Benchmark for TbNbO4 (C2/c)

Volume. Calculations give 12.75 Å³/atom with DFT (PBE), 12.23 Å³/atom with DFT (PBEsol), 12.3 Å³/atom with r²SCAN+rVV10, 12.41 Å³/atom with DFT (r2SCAN) and 12.94 Å³/atom with MACE-MPA-0 (machine-learned potential). Experiment gives 12.99 Å³/atom (296 K, diffraction).